Computed values

r2SCAN+rVV10 predicts that yttrium-doped GaN, hexagonal BN-like polymorph with planarity enforced, 16.7% cation-site doping (no applied stress, one SQS realization with cell contents Ga40Y8N48) (remark: not checked against measurements) has a lattice constant a of 3.420 Å and a lattice constant c of 4.743 Å. DFT (r2SCAN) predicts that Pd5SnP (P4/mmm) has a lattice constant a of 3.959 Å and a lattice constant c of 6.967 Å. DFT (PBEsol) predicts that zinc- and silicon-codoped wurtzite AlN, with 8.33% and 8.33% of cation sites occupied, respectively (no applied stress, one SQS realization with cell contents Al40Zn4Si4N48) (remark: not checked against measurements) has a lattice constant a of 3.109 Å and a lattice constant c of 4.997 Å. DFT (r2SCAN) gives B3-type AlN with cation-site occupancies of 12.5% Mg and 12.5% Zr (no applied stress, one SQS realization with cell contents Al36Mg6Zr6N48) (remark: not checked against measurements) a lattice constant a of 4.489 Å. r2SCAN+rVV10 predicts that the 180° domain wall on (11-20) in wurtzite Al0.917Sc0.042B0.042N (the armchair inversion boundary, one random arrangement of 240 sites) has a lattice constant a (of a single domain) of 3.102 Å and a lattice constant c (of a single domain) of 4.947 Å. DFT (LDA) gives Ti-doped layered hexagonal Al0.75Sc0.25N with charge-compensating cation vacancies (Ti on 12.5%, vacancies on 4.17% of cation sites), layers held flat (no applied stress, one SQS realization with cell contents Al28Sc12Ti6N48) (remark: not checked against measurements) a lattice constant a of 3.397 Å and a lattice constant c of 4.224 Å. DFT (PBEsol) predicts that wurtzite AlN doped with Ca on 18.8% of cation sites and charge-compensated by vacancies on 6.25% of the N sites (no applied stress, one SQS realization with cell contents Al39Ca9N45) (remark: not checked against measurements) has a lattice constant a of 3.245 Å and a lattice constant c of 4.983 Å. DFT (r2SCAN) gives Li4La3Ge4 (Immm) (axes a < b < c) a lattice constant a of 4.520 Å, a lattice constant b of 6.976 Å and a lattice constant c of 15.024 Å. Experiment gives Li4La3Ge4 (Immm) a = 4.512, b = 6.933, c = 15 Å (single crystal, 200 K, single-crystal X-ray diffraction, on the paper's own axes). DFT (PBEsol) predicts that the Li-Ag-Al compound Li2AgAl (F-43m) has a lattice constant a of 6.226 Å. Measurements on Li2AgAl (F-43m) find a = 6.35 Å. DFT (r2SCAN) predicts that layered hexagonal AlN held planar, containing substitutional oxygen on 6.25% of anion sites compensated by vacancies on 2.08% of cation sites (Al47N45O3 supercell, cell shape and volume relaxed to zero stress) (remark: not checked against measurements) has a lattice constant a of 3.292 Å and a lattice constant c of 4.128 Å. DFT (r2SCAN) predicts that yttrium rhodium germanide (Y2Rh3Ge) (R-3m) has a lattice constant a (hexagonal axes) of 5.570 Å and a lattice constant c (hexagonal axes) of 11.826 Å. DFT (PBEsol) gives (La, Al) co-doped Ruddlesden-Popper Sr3Ti2O7 (2 La on Sr sites and 2 Al on Ti sites per 2 formula units) (lowest arrangement found, stress-free, space group P21/m, the ideal Ruddlesden-Popper cell's axes a ≤ b) (remark: not checked against measurements; its symmetry isn't settled) a lattice constant a of 3.817 Å, a lattice constant b of 3.817 Å, a lattice constant c of 20.146 Å, a volume per formula unit of 146.76 Å³ and a mean bond angle at the anions that join octahedra of 173.3 degrees. DFT (PBEsol) predicts that Pt2CdZn (P4/mmm) has a lattice constant a of 2.902 Å and a lattice constant c of 7.249 Å. Experimentally, it has a = 2.9, c = 7.24 Å (Guinier powder diffraction). r2SCAN+rVV10 gives HfO2:Sn (Pca2₁, Sn on 12.5% of cation sites) (no applied stress, one SQS realization with cell contents Hf28Sn4O64) (remark: not checked against measurements) a lattice constant a of 5.241 Å, a lattice constant b of 5.013 Å and a lattice constant c of 5.049 Å. DFT (LDA) gives Al0.75Sc0.25N (wurtzite), Ga content 8.33% of cation sites (film orientation (0001), 0% biaxial strain, Al32Sc12Ga4N48 simulation cell, one quasi-random structure) (remark: not checked against measurements) a lattice constant a of 3.204 Å and a lattice constant c of 4.973 Å. DFT (LDA) gives GaN (wurtzite), Gd content 16.7% of cation sites (film orientation (0001), +1% biaxial strain, Ga40Gd8N48 simulation cell, one quasi-random structure) (remark: not checked against measurements) a lattice constant a of 3.295 Å and a lattice constant c of 5.180 Å. DFT (r2SCAN) predicts that zinc blende Al0.75Sc0.25N with P on 8.33% of the anion sites (stress-free, one quasi-random Al36Sc12P4N44 cell) (remark: not checked against measurements) has a lattice constant a of 4.579 Å. DFT (LDA) gives ZnO in the layered hexagonal phase, with the layers constrained to be flat (epitaxially strained to the (0001) plane of the wurtzite phase at +3% biaxial strain) (remark: not checked against measurements) a lattice constant a of 3.283 Å and a lattice constant c of 4.589 Å. DFT (LDA) gives perovskite NaTaO3 ((001) film at -2% biaxial strain, space group Pnma, pseudocubic axes a ≤ b) (remark: not checked against measurements) a lattice constant a of 3.770 Å, a lattice constant b of 3.770 Å, a lattice constant c of 3.891 Å, a volume per formula unit of 55.30 Å³ and a mean bond angle at the anions that join octahedra of 152.7 degrees. DFT (LDA) gives Hf0.5Zr0.5O2 in space group Pca2₁ (No. 29) (film orientation (001), -2% biaxial strain, Hf16Zr16O64 simulation cell, one quasi-random structure) (remark: not checked against measurements) a lattice constant a of 5.094 Å, a lattice constant b of 4.897 Å and a lattice constant c of 5.087 Å. DFT (r2SCAN) predicts that CrB4 (Pnnm) (axes c < a < b) has a lattice constant a of 4.704 Å, a lattice constant b of 5.444 Å and a lattice constant c of 2.847 Å. As measured, it has a = 4.747, b = 5.48, c = 2.868 Å (single crystal, single-crystal X-ray diffraction, on the paper's own axes). r2SCAN+rVV10 gives Hf0.5Zr0.5O2 (polar orthorhombic Pca2₁) doped with Sc on 6.25% of the cation sublattice and charge-balanced by vacancies on 1.56% of O sites (film orientation (001), +3% biaxial strain, Hf15Zr15Sc2O63 simulation cell, one quasi-random structure) (remark: not checked against measurements) a lattice constant a of 5.398 Å, a lattice constant b of 5.191 Å and a lattice constant c of 4.992 Å. DFT (PBEsol) gives Ruddlesden-Popper Ca3Zr2O7 ((001) film at 0% biaxial strain, space group Cmc21, the ideal Ruddlesden-Popper cell's axes a ≤ b) (remark: not checked against measurements) a lattice constant a of 4.023 Å, a lattice constant b of 4.023 Å, a lattice constant c of 19.708 Å, a volume per formula unit of 159.45 Å³ and a mean bond angle at the anions that join octahedra of 146.0 degrees. DFT (LDA) predicts that boron- and lanthanum-codoped wurtzite AlN, with 12.5% and 12.5% of cation sites occupied, respectively (no applied stress, one SQS realization with cell contents Al36B6La6N48) (remark: not checked against measurements) has a lattice constant a of 3.176 Å and a lattice constant c of 5.010 Å. DFT (PBEsol) gives magnesium- and vanadium-codoped wurtzite AlN, with 16.7% and 8.33% of cation sites occupied, respectively (no applied stress, one SQS realization with cell contents Al36Mg8V4N48) (remark: not checked against measurements) a lattice constant a of 3.163 Å and a lattice constant c of 5.012 Å. r2SCAN+rVV10 predicts that a (111) superlattice of rock-salt MgO and BeO (3 and 1 cation planes in turn, stress-free, space group C2/m, pseudocubic axes a ≤ b ≤ c) (remark: not checked against measurements; the rock-salt cell is probably only metastable) has a lattice constant a of 3.916 Å, a lattice constant b of 4.281 Å, a lattice constant c of 4.281 Å, a volume per formula unit of 17.92 Å³ and a largest deviation of a cell angle from 90° of 1.7 degrees. hybrid DFT (HSE06) gives AlN (wurtzite), Dy content 8.33% of cation sites (no applied stress, one SQS realization with cell contents Al44Dy4N48) (remark: not checked against measurements) a lattice constant a of 3.168 Å and a lattice constant c of 5.021 Å. r2SCAN+rVV10 gives polar orthorhombic (Pca21) Hf0.5Zr0.5O2 with Ti on 6.25% of the cation sites ((001) film at +1% biaxial strain, one quasi-random Hf15Zr15Ti2O64 cell) (remark: not checked against measurements) a lattice constant a of 5.295 Å, a lattice constant b of 5.069 Å and a lattice constant c of 5.024 Å. DFT (PBEsol) predicts that a rutile TiO2 supercell (8 formula units) containing 2 interstitial H plus 1 Ca substituting for Ti (lowest in energy of the arrangements tried, relaxed to σij = 0, Cm space group, indexed on the ideal rutile cell with a ≤ b) (remark: not checked against measurements) has a lattice constant a of 4.584 Å, a lattice constant b of 4.859 Å, a lattice constant c of 3.014 Å, a volume per formula unit of 33.48 Å³ and a largest deviation of a cell angle from 90° of 4.0 degrees. DFT (r2SCAN) predicts that CsCl-type LaTl (Pm-3m) has a lattice constant a of 3.977 Å. When it is measured, a = 3.91 Å (CsCl type). r2SCAN+rVV10 predicts that calcium- and hafnium-codoped wurtzite AlN, with 25% and 25% of cation sites occupied, respectively (no applied stress, one SQS realization with cell contents Al24Ca12Hf12N48) (remark: not checked against measurements) has a lattice constant a of 3.415 Å and a lattice constant c of 5.144 Å. DFT (LDA) predicts that rutile TiO2 with 6 Hf for Ti in 8 formula units (one quasi-random cell, stress-free, space group Cm, the ideal rutile cell's axes a ≤ b) (remark: not checked against measurements) has a lattice constant a of 4.742 Å, a lattice constant b of 4.742 Å, a lattice constant c of 3.125 Å, a volume per formula unit of 35.13 Å³ and a largest deviation of a cell angle from 90° of 0.3 degrees.